NiB (space group Cmcm), +2% biaxial strain in the (001) plane
functional: PBEsol
resistivity ρ at 300 K: 10.8 μΩ·cm
measured: unstrained NiB (Cmcm): resistivity = 50 μΩ cm (295 K)

fluorite-type NbH2, -1.2% axial strain in the [001] direction
functional: r2SCAN
resistivity ρ at 300 K: 13.2 μΩ·cm

orthorhombic NbWC2 (space group Imm2)
functional: PBEsol
resistivity ρ at 300 K: 27.3 μΩ·cm

body-centered tetragonal In
functional: PBEsol
resistivity ρ at 300 K: 7.7 μΩ·cm
measured: resistivity = 8.37 μΩ cm (face-centered tetragonal, 273 K)

cubic In2Au (space group Fm-3m), -0.5% axial strain in the [001] direction
functional: PBEsol
resistivity ρ at 300 K: 7.8 μΩ·cm
measured: unstrained In2Au (Fm-3m): resistivity = 6.3 μΩ cm (273 K)

rocksalt HfC (space group Fm-3m), +3% axial strain in the [001] direction
functional: r2SCAN
resistivity ρ at 300 K: 15.5 μΩ·cm
measured: unstrained HfC (cubic (A1), Fm-3m): resistivity = 37 μΩ cm

hexagonal W2TiCN2 (space group P-6m2)
functional: PBEsol
resistivity ρ at 300 K: 22.3 μΩ·cm

Zr2Ni (space group I4/mcm)
functional: PBEsol
resistivity ρ at 300 K: 65.8 μΩ·cm

trigonal WNbCN (space group P3m1)
functional: PBEsol
resistivity ρ at 300 K: 22.9 μΩ·cm

tetragonal ordered Zr0.5Hf0.5C (space group P4/mmm), same cell size and shape as ZrTaC2
functional: PBEsol
resistivity ρ at 300 K: 12.0 μΩ·cm

cubic NiMoWNb (space group F-43m)
functional: r2SCAN
remark: doubtful
resistivity ρ at 300 K: 61.0 μΩ·cm

C15 Rh2La (space group Fd-3m)
functional: PBEsol
resistivity ρ at 300 K: 27.7 μΩ·cm